Calculated properties

Crystal, Space group, System, lab value, Theory, Remark, Result
Cu2 La2 Zn1, "Immm, No. 71", -, -, r2SCAN, -, E_form -0.22 eV per atom
C₅H₃ClN₂O₂, "P1, No. 1", -, "a = 3.76, b = 5.864, c = 7.019 Å (single crystal, 100 K, single-crystal X-ray diffraction, on the paper's own axes)", r²SCAN+D3(BJ), doubtful: two programs disagree under rVV10, unit-cell parameter a 3.710 Å
Be1 Se2 Zn1, "Cm, No. 8", -, -, M06-SX, doubtful: it includes the strain energy of another functional's geometry, E − E(Cm ordering) 27.45 meV per atom
Li2 O1, "Pnma, No. 62", +0.75% uniaxial strain along [001], unstrained Li2 O1 (Fm-3m): volume = 8.23 Å³/atom (diffraction), rigid-ion Morse (force field), -, volume 7.8 Å³ per atom